Simulation summary

zinc-blende CdTe, +1.5% uniaxial strain along [001] | Stillinger-Weber (force field) | atomic volume: 34.6 Å³ per atom [lab value: unstrained CdTe (F-43m): volume 34.01 Å³/atom (diffraction)]
Cu (Fm-3m), +2% uniaxial strain along [111] | GGA-PBEsol | atomic volume: 11.4 Å³ per atom [lab value: unstrained Cu (Fm-3m): volume 11.81 Å³/atom (diffraction)]
Sc2AlC2 (I4/mmm) | GGA-PBE | atomic volume: 13.8 Å³ per atom
fcc Ir (Fm-3m), +2.4% uniaxial strain along [001] | PBEsol+SOC | atomic volume: 14.3 Å³ per atom [lab value: unstrained Ir (Fm-3m): volume 14.15 Å³/atom (diffraction)]
BaCd (Pm-3m) | r²SCAN | atomic volume: 38.1 Å³ per atom
CdPbF4 (P4/mmm) | GGA-PBEsol | atomic volume: 14.9 Å³ per atom
fcc Ti | r²SCAN | atomic volume: 17.3 Å³ per atom [lab value: Ti (P63/mmc): volume 17.66 Å³/atom (diffraction)]
tetragonal Al2CuRh (P4/mmm) | LDA | atomic volume: 12.7 Å³ per atom